Computed values

DFT-r2SCAN gives YbAuIn (P-62m) a lattice parameter a of 7.846 Å, a unit cell dimension c of 3.871 Å, a D_calc of 11.70 g/cm^3, an average nearest-neighbor distance of 2.936 Å and a min. internuclear distance of 2.838 Å. Experiment gives YbAuIn (P-62m) a = 7.713, c = 4.029 Å (X-ray diffraction).

DFT-r2SCAN gives K2WO3S (P-1) a computed widest band gap in the vicinity of the Fermi level of 3.864 eV and a computed energy gap between occupied and unoccupied states of 3.864 eV.